Computed values

- TiWO5 in Cm, No. 8: HISS calculated band gap 3.4 eV
- KAuCl2 in C2/m: HSE06 calculated band gap 4.9 eV
- GeO2, (001) film, about 10 Å thick, with Se for the outermost O: HISS calculated band gap 0.0 eV
- NaPrO2 in I41/amd: HSE06 calculated band gap 2.9 eV
- Ba2MgAu, slab cut parallel to the (110) plane, about 8 Å thick (on the ordered crystal's own axes), with Cu for the outermost Au: r2SCAN calculated band gap 0.0 eV
- ScAuSi in P-6m2, No. 187, (11-20) surface plane, 8.4 Å film: HSE06 calculated band gap 0.0 eV
- GaTaO4 in Pna2_1, No. 33, (010) surface plane, 9.3 Å film: HSE12 calculated band gap 5.4 eV [observed: bulk GaTaO4 (P2/c): band gap 4.61 eV (powder, diffuse reflectance)]
- Cu5Sn in Cmmm, No. 65, (100) surface plane, 3.8 Å film: HSE03 calculated band gap 0.0 eV [observed: bulk Cu5Sn (phase not stated): band gap 0 eV (metallic, no gap)]
- InBiO2 in P6_3/mmc, No. 194: HISS calculated band gap 0.0 eV
- MnFe2Co3 in Cmmm, No. 65, (010) surface plane, 8.0 Å film: r2SCAN calculated band gap 0.0 eV
- Mg2AlIn3Te8 in C2: sX-LDA calculated band gap 1.1 eV
- TlCdSbCl6 in P312, No. 149, (11-20) surface plane, 3.4 Å film: SCAN calculated band gap 2.6 eV
- Zr2VS4Te2 in Cm: rVV10 calculated band gap 0.0 eV
- ordered Hg0.6Zn0.4Te in Imm2, No. 44, (010) surface plane, 11.2 Å film: GW (G0W0@r2SCAN) calculated band gap 1.9 eV
- HfPt2S2Se4 in C2/m, No. 12, nanosheet, 2 layers: rVV10 (remark: doubtful: the cells may differ in a second way, such as a distortion that only some of them made, so their differences needn't come from the stated change) calculated band gap 0.8 eV
- SrCaGe in P-62m, No. 189, (10-10) surface plane, 20.8 Å film: r2SCAN calculated band gap 0.0 eV
- Tl2HgBr4 in C2/m: r2SCAN calculated band gap 2.2 eV
- Ca2PdAu in Cmmm, No. 65: HSEsol calculated band gap 0.0 eV
- Y5Te in P4/mmm, (110) surface, 10.7 Å film: HSE06 calculated band gap 0.0 eV
- RuO3 in P6_322, No. 182, (11-20) surface plane, 7.1 Å film: r2SCAN calculated band gap 0.0 eV
- Ti8Zn in I4/mmm, (001) surface, 3.9 Å film: HSE06 calculated band gap 0.3 eV
- B1 AmP: HSEsol calculated band gap 0.0 eV
- ZrMnGe2 in P4/nmm, (100) surface, 11.2 Å film: r2SCAN+rVV10 calculated band gap 0.0 eV
- AgSbS2 in Pnma, (100) surface, 6.2 Å film: r2SCAN calculated band gap 0.5 eV [observed: bulk AgSbS2 (phase not stated): band gap 1.72 eV]